## Al6As5Sb (P-4m2)
HSE06 results
calculated energy band gap: 1.73 eV

## Rh₂Cu₃ (I4/mmm)
PBEsol results
enthalpy of formation: 0.12 eV/atom

## SrLaAg₂Si₂ (P3̄m1)
SevenNet-l3i5 (machine-learned potential) results
stiffness matrix element C44: 24.79 GPa
ν_VRH: 0.313
longitudinal wave velocity of the polycrystalline aggregate: 3.868 km s⁻¹
isotropic aggregate VS: 2.019 km s⁻¹
ΘD (elastic): 231.4 K

## Ti₄CN₃ (P3̄m1)
PBEsol results
stiffness matrix element C33: 633.5 GPa
stiffness matrix element C44: 107.2 GPa
ν_VRH: 0.261
longitudinal wave velocity of the polycrystalline aggregate: 9.624 km s⁻¹
isotropic aggregate VS: 5.477 km s⁻¹
ΘD (elastic): 856.8 K

## Ba₃Zn₃SbAs₂H₃ (R3)
PET-OMAD-S (machine-learned potential) results
stiffness matrix element C44: 35.42 GPa
ν_VRH: 0.231
longitudinal wave velocity of the polycrystalline aggregate: 3.871 km s⁻¹
isotropic aggregate VS: 2.289 km s⁻¹
ΘD (elastic): 274.2 K

## ScInN₂ (C2/m), uniaxial strain ∥ [001]: -1.2%
r2SCAN results
a-axis length: 10.79 angstrom
b-axis lattice constant: 3.263 angstrom
length of lattice vector c: 5.537 angstrom
ρ_calc: 6.486 g/cm3
⟨dNN⟩: 2.262 angstrom
shortest N–neighbor distance in the first coordination shell: 2.249 angstrom

## W2Co3Al (Cmmm)
EAM (force field) results
compression modulus: 173 GPa

## MgLa4Al (P4/mmm)
PET-MAD-S 1.6 (machine-learned potential) results
remark: doubtful: it relaxed to a cell whose proportions differ from the given one's by over 8%
compression modulus: 33 GPa

## In₂Te (P3̄m1)
r2SCAN results
remark: doubtful
a-axis length: 4.413 angstrom

## LaInTe₂ (R3m), uniaxial strain ∥ [112̄0]: +2%
PBEsol results
remark: without LO-TO splitting
highest Γ-point phonon frequency: 129 cm⁻¹

## CaSc₂Ni₃ (P4/mmm)
HSE06 results
remark: without LO-TO splitting
highest Γ-point phonon frequency: 248 cm⁻¹

## BiHBr2 (P63/mmc), on the lattice of YHBr2
rVV10 results
wavenumber of the lowest-lying optical phonon at the Brillouin zone centre (negative if imaginary): -45.19 cm⁻¹

## Gd2Ni2Si5Ge (Amm2)
HSE06 results
near-Fermi-level density of states (DOS, window half-width ≈ 0.2 eV): 0.223 states/eV per atom
degree of spin polarisation around EF: 8.25 %
maximum local spin moment: 7.097 μ_B

## Al₄Se₃STe₂ (C2)
HSE06 results
enthalpy of formation: -0.71 eV/atom

## InSbSeTe₂ (C2/m), uniaxial strain ∥ [010]: +2%
r2SCAN+D3(BJ) results
remark: without LO-TO splitting
highest Γ-point phonon frequency: 183 cm⁻¹

## magnesium boron nitride (P4/mmm)
optB88-vdW results
enthalpy of formation: -1.19 eV/atom

## Pt₂AgAu₅ (I4/mmm), uniaxial strain ∥ [110]: -1%
PBEsol results
calculated energy band gap: 0.00 eV

## spinel nickel germanate, -1% (001) biaxial strain
rigid-ion Morse (force field) results
wavenumber of the lowest-lying optical phonon at the Brillouin zone centre (negative if imaginary): 158.3 cm⁻¹

## Ga3AlPN3 (Pm)
HSE06 results
calculated energy band gap: 0.74 eV

## Ca₅VO₆ (C2/m), +2% [010] uniaxial strain, lateral dimensions fixed
r2SCAN results
remark: not the ground state
net spin moment: 0.25 μ_B/atom

## CdZnIn₄O₈ (R3m), biaxially strained by +1.6% in the (0001) plane, cell otherwise fixed
HSE06 results
⟨dNN⟩: 2.134 angstrom
shortest In–neighbor distance in the first coordination shell: 2.113 angstrom
largest In–ligand distance in the first coordination shell: 2.245 angstrom

## ScGaAlN₃ (I4mm), under 16 GPa
LDA results
calculated energy band gap: 0.58 eV

## LiBeAs (P4/nmm)
r2SCAN+D3(BJ) results
average volume per atom: 14.1 Å³ per atom
expt.: volume = 14.57 Å³/atom (diffraction)

## Pb₂CdSnSe₄ (R3̄m)
PET-OMat-S (machine-learned potential) results
Voigt–Reuss–Hill shear modulus: 18.48 GPa
E_Hill: 49.23 GPa
stiffness matrix element C11: 68.55 GPa
stiffness matrix element C12: 36.98 GPa
stiffness matrix element C13: 39.18 GPa
stiffness matrix element C33: 71.27 GPa

## Cu₂AlBS₄ (I4̄), +1.6% (001) biaxial strain
SevenNet-0 (machine-learned potential) results
strain-induced change in total energy: 2.719 meV/atom
⟨σ∥⟩ (tension positive): 1.630 GPa

## Y₃Sc₂Al₂N₇ (I4/mmm)
HSE06 results
ρ_calc: 4.958 g/cm3
⟨dNN⟩: 2.132 angstrom
a-axis length: 3.286 angstrom
length of lattice vector c: 31.56 angstrom
average Al-site bond length (6 nearest neighbors): 2.252 angstrom

## hexagonal tricobalt nitride
PBEsol results
near-Fermi-level density of states (DOS, window half-width ≈ 0.2 eV): 1.201 states/eV per atom
degree of spin polarisation around EF: -43.38 %
maximum local spin moment: 0.841 μ_B

## Al₂InP₃ (P6₃22), -3.6% (101̄0) biaxial strain
HSE06 results
remark: without LO-TO splitting
highest Γ-point phonon frequency: 410 cm⁻¹

## Ge₃SiO₈ (Cmmm)
r2SCAN results
remark: without LO-TO splitting
highest Γ-point phonon frequency: 881 cm⁻¹

## Be₂SSe (I4̄2d), under 8 GPa
r2SCAN results
average volume per atom: 14.6 Å³ per atom

## SnGeTe3 (P-31m)
LDA results
average volume per atom: 30.2 Å³ per atom

## In3AlAs3Sb (R3m)
HISS results
calculated energy band gap: 0.41 eV